DFT results

| Compound | Space group | Method | Remark | Result | measured |
|---|---|---|---|---|---|
| wakefieldite (yttrium orthovanadate) | - | Boltzmann equation in r²SCAN | - | fractional contribution of intermode tunnelling to κph at T = 300 K from the phonon Boltzmann equation in r2SCAN 5.00 %; κph anisotropy ratio (max/min, 300 K, r2SCAN-BTE) 1.41; lattice thermal conductivity along the least conductive direction at 300 K (BTE, r2SCAN) 8.04 W m⁻¹ K⁻¹; mode-averaged phonon linewidth normalized by frequency at 300 K with the r2SCAN meta-GGA 1.9 %; r2SCAN BTE lattice thermal conductivity at 300 K, averaged over x, y and z 9.13 W m⁻¹ K⁻¹ | thermal conductivity = 7 W/(m K) (single crystal, along a, undoped, approximate literature average) |
| orthorhombic Mg₂GeSiN₄ | Pmn2₁ | Boltzmann equation in r²SCAN | - | fractional contribution of intermode tunnelling to κph at T = 300 K from the phonon Boltzmann equation in r2SCAN 0.37 %; κph anisotropy ratio (max/min, 300 K, r2SCAN-BTE) 1.67; lattice thermal conductivity along the least conductive direction at 300 K (BTE, r2SCAN) 44.98 W m⁻¹ K⁻¹; mode-averaged phonon linewidth normalized by frequency at 300 K with the r2SCAN meta-GGA 0.4 %; isotropic average of the lattice thermal conductivity at 300 K at the r2SCAN level 63.49 W m⁻¹ K⁻¹ | - |
| orthorhombic aluminum tantalate (AlTaO₄) | Pbcn | Boltzmann equation in r²SCAN | - | fractional contribution of intermode tunnelling to κph at T = 300 K from the phonon Boltzmann equation in r2SCAN 6.00 %; κph anisotropy ratio (max/min, 300 K, r2SCAN-BTE) 2.04; lattice thermal conductivity along the least conductive direction at 300 K (BTE, r2SCAN) 6.89 W m⁻¹ K⁻¹; r2SCAN BTE mode-averaged phonon linewidth normalized by frequency at 300 K 1.20 %; isotropic average of the lattice thermal conductivity at 300 K at the r2SCAN level 11.2 W m⁻¹ K⁻¹ | AlTaO4 (C2/m): thermal conductivity = 3.9 W/(m K) (polycrystal, 94.5% dense, 298 K, laser flash with DSC heat capacity) |
| trigonal Mg₂CaP₂ | P3̄m1 | Boltzmann equation in r²SCAN | - | fractional contribution of intermode tunnelling to κph at T = 300 K from the phonon Boltzmann equation in r2SCAN 1.34 %; κph anisotropy ratio (max/min, 300 K, r2SCAN-BTE) 1.13; lattice thermal conductivity along the least conductive direction at 300 K (BTE, r2SCAN) 7.63 W m⁻¹ K⁻¹; r2SCAN BTE mode-averaged phonon linewidth normalized by frequency at 300 K 1.10 %; r2SCAN BTE lattice thermal conductivity at 300 K, averaged over x, y and z 8.30 W m⁻¹ K⁻¹; isotropically averaged lattice contribution to the thermal conductivity for a crystallite size of 20 nm at 300 K (DFT, r2SCAN) 3.54 W m⁻¹ K⁻¹ | - |
| monoclinic LuYO₄ | Cm | Boltzmann equation in r²SCAN | - | fractional contribution of intermode tunnelling to κph at T = 300 K from the phonon Boltzmann equation in r2SCAN 1.01 %; κph anisotropy ratio (max/min, 300 K, r2SCAN-BTE) 1.43; lattice thermal conductivity along the least conductive direction at 300 K (BTE, r2SCAN) 12.52 W m⁻¹ K⁻¹; r2SCAN BTE mode-averaged phonon linewidth normalized by frequency at 300 K 1.21 %; isotropic average of the lattice thermal conductivity at 300 K at the r2SCAN level 15.72 W m⁻¹ K⁻¹ | - |
| orthorhombic W₂NbTaS₈ | Pmm2 | Boltzmann equation in r²SCAN+rVV10 | relaxed again to a b axis 9% shorter than its try's | fractional contribution of intermode tunnelling to κph at T = 300 K from the phonon Boltzmann equation in r2SCAN 0.21 %; r2SCAN BTE mode-averaged phonon linewidth normalized by frequency at 300 K 0.33 % | - |
| orthorhombic Cu₂SiSeS₂ | Imm2 | Boltzmann equation in r²SCAN | - | fractional contribution of intermode tunnelling to κph at T = 300 K from the phonon Boltzmann equation in r2SCAN 2.02 %; κph anisotropy ratio (max/min, 300 K, r2SCAN-BTE) 1.49; lattice thermal conductivity along the least conductive direction at 300 K (BTE, r2SCAN) 4.13 W m⁻¹ K⁻¹; mode-averaged phonon linewidth normalized by frequency at 300 K with the r2SCAN meta-GGA 3.2 %; r2SCAN BTE lattice thermal conductivity at 300 K, averaged over x, y and z 4.94 W m⁻¹ K⁻¹ | - |
| half-Heusler LuPdSb | F-43m | Boltzmann equation in r²SCAN | - | fractional contribution of intermode tunnelling to κph at T = 300 K from the phonon Boltzmann equation in r2SCAN 0.62 %; κph anisotropy ratio (max/min, 300 K, r2SCAN-BTE) 1.00; lattice thermal conductivity along the least conductive direction at 300 K (BTE, r2SCAN) 7.79 W m⁻¹ K⁻¹; r2SCAN BTE mode-averaged phonon linewidth normalized by frequency at 300 K 0.80 %; isotropic average of the lattice thermal conductivity at 300 K at the r2SCAN level 7.79 W m⁻¹ K⁻¹ | - |
| tetragonal CrGeO₄ | I4₁md | Boltzmann equation in r²SCAN | - | fractional contribution of intermode tunnelling to κph at T = 300 K from the phonon Boltzmann equation in r2SCAN 2.31 %; r2SCAN BTE mode-averaged phonon linewidth normalized by frequency at 300 K 0.98 % | - |
| tetragonal ordered In₀.₅Al₀.₅Sb | P4̄m2 | Boltzmann equation in r²SCAN | - | fractional contribution of intermode tunnelling to κph at T = 300 K from the phonon Boltzmann equation in r2SCAN 0.21 %; κph anisotropy ratio (max/min, 300 K, r2SCAN-BTE) 1.30; lattice thermal conductivity along the least conductive direction at 300 K (BTE, r2SCAN) 14.26 W m⁻¹ K⁻¹; r2SCAN BTE mode-averaged phonon linewidth normalized by frequency at 300 K 0.51 %; isotropic average of the lattice thermal conductivity at 300 K at the r2SCAN level 17.06 W m⁻¹ K⁻¹ | - |
| HgCd2O3 | R-3m | Boltzmann equation in r²SCAN | - | fractional contribution of intermode tunnelling to κph at T = 300 K from the phonon Boltzmann equation in r2SCAN 4.97 %; κph anisotropy ratio (max/min, 300 K, r2SCAN-BTE) 1.36; lattice thermal conductivity along the least conductive direction at 300 K (BTE, r2SCAN) 5.12 W m⁻¹ K⁻¹; r2SCAN BTE mode-averaged phonon linewidth normalized by frequency at 300 K 4.42 %; isotropic average of the lattice thermal conductivity at 300 K at the r2SCAN level 5.74 W m⁻¹ K⁻¹ | - |
| orthorhombic MoYB₄ | Pbam | Boltzmann equation in r²SCAN | - | fractional contribution of intermode tunnelling to κph at T = 300 K from the phonon Boltzmann equation in r2SCAN 0.67 %; κph anisotropy ratio (max/min, 300 K, r2SCAN-BTE) 1.25; minimum over directions of the r2SCAN lattice thermal conductivity (LTC) at 300 K 39.2 W m⁻¹ K⁻¹; r2SCAN BTE mode-averaged phonon linewidth normalized by frequency at 300 K 0.39 %; r2SCAN BTE lattice thermal conductivity at 300 K, averaged over x, y and z 43.56 W m⁻¹ K⁻¹ | - |
| orthorhombic CdAsP | I2₁2₁2₁ | Boltzmann equation in r²SCAN | - | fractional contribution of intermode tunnelling to κph at T = 300 K from the phonon Boltzmann equation in r2SCAN 1.84 %; κph anisotropy ratio (max/min, 300 K, r2SCAN-BTE) 1.69; lattice thermal conductivity along the least conductive direction at 300 K (BTE, r2SCAN) 3.29 W m⁻¹ K⁻¹; r2SCAN BTE mode-averaged phonon linewidth normalized by frequency at 300 K 1.58 %; isotropic average of the lattice thermal conductivity at 300 K at the r2SCAN level 4.23 W m⁻¹ K⁻¹ | - |
| delafossite silver aluminate | R3̄m | Boltzmann equation in r²SCAN | - | fractional contribution of intermode tunnelling to κph at T = 300 K from the phonon Boltzmann equation in r2SCAN 0.41 %; κph anisotropy ratio (max/min, 300 K, r2SCAN-BTE) 1.23; lattice thermal conductivity along the least conductive direction at 300 K (BTE, r2SCAN) 37.38 W m⁻¹ K⁻¹; r2SCAN BTE mode-averaged phonon linewidth normalized by frequency at 300 K 0.86 %; isotropic average of the lattice thermal conductivity at 300 K at the r2SCAN level 43.1 W m⁻¹ K⁻¹ | - |
| tetragonal Pd₂BiLiO₄ | P4/nmm | Boltzmann equation in r²SCAN | - | fractional contribution of intermode tunnelling to κph at T = 300 K from the phonon Boltzmann equation in r2SCAN 1.35 %; κph anisotropy ratio (max/min, 300 K, r2SCAN-BTE) 2.23; lattice thermal conductivity along the least conductive direction at 300 K (BTE, r2SCAN) 7.16 W m⁻¹ K⁻¹; r2SCAN BTE mode-averaged phonon linewidth normalized by frequency at 300 K 0.76 %; r2SCAN BTE lattice thermal conductivity at 300 K, averaged over x, y and z 13.06 W m⁻¹ K⁻¹ | - |
| monoclinic indium niobate | - | Boltzmann equation in r²SCAN | - | fractional contribution of intermode tunnelling to κph at T = 300 K from the phonon Boltzmann equation in r2SCAN 3.95 %; κph anisotropy ratio (max/min, 300 K, r2SCAN-BTE) 1.80; minimum over directions of the r2SCAN lattice thermal conductivity (LTC) at 300 K 6.84 W m⁻¹ K⁻¹; r2SCAN BTE mode-averaged phonon linewidth normalized by frequency at 300 K 1.73 %; r2SCAN BTE lattice thermal conductivity at 300 K, averaged over x, y and z 9.75 W m⁻¹ K⁻¹ | - |